Simulation summary

- Al2Sc6Ba7O19 in P63/mmc: r2SCAN r²SCAN energy gap without spin-orbit interaction 2.85 eV
- K4OBr2 in I4/mmm: r2SCAN r²SCAN energy gap without spin-orbit interaction 1.41 eV
- C5H4ClGeNOS in P21/c: r2SCAN r²SCAN energy gap without spin-orbit interaction 2.98 eV
- AlTeS3 in P21/c: r2SCAN r²SCAN energy gap without spin-orbit interaction 0.46 eV
- robinsonite (Pb4Sb6S13): r2SCAN r²SCAN energy gap without spin-orbit interaction 1.16 eV
- NbUKO6 in Pnma: r2SCAN r²SCAN energy gap without spin-orbit interaction 2.40 eV
- C5H2F2N2O3 in P21/c: r2SCAN r²SCAN energy gap without spin-orbit interaction 2.20 eV
- SnMgY2O6 in R3: r2SCAN r²SCAN energy gap without spin-orbit interaction 4.45 eV
- LaSeF in P-6m2: r2SCAN r²SCAN energy gap without spin-orbit interaction 1.73 eV; vs measured: LaSeF (P4/nmm): band gap 2.3 eV (powder, diffuse reflectance)
- GaMg3As3 in Pnma: r2SCAN r²SCAN energy gap without spin-orbit interaction 0.72 eV
- vanadium antimonate (VSbO4) in Pnna: r2SCAN r²SCAN energy gap without spin-orbit interaction 1.62 eV
- C2H6N3O4PS in Cc: r2SCAN r²SCAN energy gap without spin-orbit interaction 3.98 eV
- ordered AgInSe1.5S0.5 in C2: r2SCAN r²SCAN energy gap without spin-orbit interaction 0.65 eV
- C6H4CdN2O4S3 in P212121: r2SCAN r²SCAN energy gap without spin-orbit interaction 3.14 eV
- GaZnCuSe3 in Cm: r2SCAN r²SCAN energy gap without spin-orbit interaction 0.43 eV
- ordered Hg0.5Zn0.5S in P3m1: r2SCAN r²SCAN energy gap without spin-orbit interaction 0.82 eV